Simulation summary

crystal	space group	system	functional	remark	calculated band gap [eV]	experiment
cubic TaCo₂	Fd-3m, cubic	at 12 GPa	hybrid DFT (HSE06)	-	0.00	-
rhombohedral In₂Cu₃	R-3m, rhombohedral	-	hybrid DFT (HSE06)	-	0.00	-
monoclinic HI₃	P2₁/m, monoclinic	at 3 GPa	PBEsol+D3	-	0.22	-
hexagonal CsCoBr₃	P6₃/mmc, hexagonal	-	hybrid DFT (HSE06)	-	2.71	-
trigonal Ga₄P₂AsSb	P3m1, trigonal	-	r2SCANh	-	0.42	-
cubic WNiCoCu	F-43m, cubic	on the lattice of WRhCoCu	hybrid DFT (HSE06)	-	0.00	-
tetragonal MgCoSn	P4/nmm, tetragonal	-	DFT (r2SCAN)	-	0.00	-
cubic Ba₂RuHgO₆	Fm-3m, cubic	-	PBEsol+SOC	-	0.00	-
orthorhombic MoCu₅	Cmmm, orthorhombic	-	DFT (r2SCAN)	-	0.00	-
monoclinic W₃CrO₁₂	Cm, monoclinic	-	DFT-PBEsol	-	1.16	-
orthorhombic tungsten disilicide	Pnma, orthorhombic	-0.8% biaxial strain in the (001) plane	DFT (LDA)	-	0.00	WSi2 (hexagonal, P6222): band gap 0.4 eV (film, thermal gap from intrinsic region above 800 K, metastable phase, sheet resistivity vs temperature)
triclinic C₁₂H₁₂N₂Te₂	P-1, triclinic	-	r2SCAN+D3(BJ)	-	1.56	-
orthorhombic Na₂FeSnS₄	Fmm2, orthorhombic	on the lattice of Ag2FeSnS4	hybrid DFT (HSE06)	-	2.25	unstrained NaSn0.5Fe0.5S2 (alloy, trigonal, R-3m): band gap 1.5 eV (powder)
cubic Cs₂LiNF₆	Fm-3m, cubic	at 6 GPa	hybrid DFT (HSE06)	-	4.13	-
monoclinic SnAsSe₂	P2₁/m, monoclinic	-	hybrid DFT (HSE06)	-	0.00	-
monoclinic Au₃BiTe₄	C2/m, monoclinic	on the lattice of Ag3BiTe4	hybrid DFT (HSE06)	-	0.00	-
orthorhombic Ba₄NiSbO₈	Cmmm, orthorhombic	-	BLYP	doubtful: the gap is so narrow that the bands may be crossed or inverted	0.14	-
rhombohedral InGa₆N₅As₂	R3m, rhombohedral	-	DFT (r2SCAN)	-	0.00	-
monoclinic C₁₂H₁₂S₄	P2₁/c, monoclinic	at 0.5 GPa	HSE06+D3(BJ)	-	2.32	-
tetragonal K₃In₂Br₅	I4/mmm, tetragonal	-3.6% biaxial strain in the (100) plane	TPSS	-	1.55	-
CuHg2AlSe4	Cm	+2% uniaxial strain along [001]	DFT (r2SCAN)	-	0.00	-
orthorhombic Sr₂Cu₂O₅	Pbam, orthorhombic	-3% uniaxial strain along [001]	r2SCAN+D3(BJ)	-	0.00	-
monoclinic Ag₂NiPbO₄	P2/m, monoclinic	-	hybrid DFT (HSE06)	not the ground state; doubtful	0.90	-
rhombohedral lead metastannate	R-3, rhombohedral	on the lattice of CaSnO3	hybrid DFT (HSE06)	-	2.94	unstrained PbSnO3 (Fd-3m): band gap 2.8 eV (powder, UV-vis diffuse reflectance)
hexagonal Hf₃S	P6₃22, hexagonal	-	HISS+SOC	-	0.00	-
monoclinic C₄H₆N₆O₃	C2/c, monoclinic	+2.4% biaxial strain in the (001) plane, other dimensions held	rVV10	-	2.12	-
trigonal Hg₃SSe₂	P3m1, trigonal	on the lattice of Cd3SSe2	HSE12	-	0.18	-
hexagonal dinickel germanide	P-62m, hexagonal	+2% biaxial strain in the (0001) plane, other dimensions held	DFT (r2SCAN)	-	0.00	-
C6N6O3	P21	at 2 GPa	HSE06+D3	-	3.72	-
Ba4Co	Pm-3m	-	r2SCAN+rVV10	-	0.00	-
orthorhombic tridymite (silica)	C222₁, orthorhombic	+2% uniaxial strain along [100], other dimensions held	HSEsol	-	7.33	unstrained SiO2 (phase not stated): band gap 8.6 eV (bulk)
Ag2HgSiSeTe3	P1	-	hybrid DFT (HSE06)	-	0.80	-